crystal; space group; system; measured; method; remark; result
β-titanium; -; -; -; LDA; -; "average DOS within approximately ±0.2 eV of the Fermi level 2.014 states/eV per atom; average electron speed at the Fermi level 3.273 10⁵ m/s"
indium monotelluride-II; -; biaxial ε_∥ = -3.6%, (001) plane; -; GGA-PBEsol; -; lowest optical phonon frequency at Γ (imaginary shown as negative) 22.83 cm^-1
AuCuSn₈; C222; -; -; GGA-PBEsol; -; formation energy per atom -0.07 eV atom⁻¹
cupric oxide; P4₂/mmc; +2% uniaxial deformation along [110]; unstrained CuO (monoclinic tenorite, C2/c): highest zone-centre phonon 633.5 cm⁻¹ (powder, in situ Raman); AM05; without LO-TO splitting; highest-frequency Γ mode without LO–TO splitting 547 cm^-1
Co₂NiPtGe₂Si₂; Pmm2; -; -; r2SCAN+rVV10; -; maximum local spin moment 0.704 μB
rutile SnO2; P42/mnm; +1.2% shear strain between [100] and [001]; -; AM05; -; "energy relative to the unstrained structure 0.448 meV atom⁻¹; τ 0.943 GPa"
ScPb₂TaO₆; Amm2; -; -; vdW-DF; doubtful; CBM effective mass 0.44 m_0
hexagonal delafossite ScCuO₂; -; biaxial ε_∥ = +1.2%, (101̄0) plane; unstrained ScCuO2 (P63/mmc): volume 12.74 Å³/atom (290 K, diffraction); PET-OMat-S+D3(BJ) (machine-learned potential); -; V/N 12.9 Å³ per atom
Pd₆GeSi₂; P6̄; pressurized to 3 GPa; -; GGA-PBE; -; average DOS within approximately ±0.2 eV of the Fermi level 0.240 states/eV per atom
Cs6Cr2O7; P21/c; -; -; PBE+U; -; V/N 24.5 Å³ per atom
InAlP2; P3m1; -; -; PET-OMat-S (machine-learned potential); -; V/N 23.5 Å³ per atom
Ta₃Ti₂C₅; C2/m; -; -; r²SCAN; -; average distance from the Ti site to its 6 nearest neighbors 2.201 Å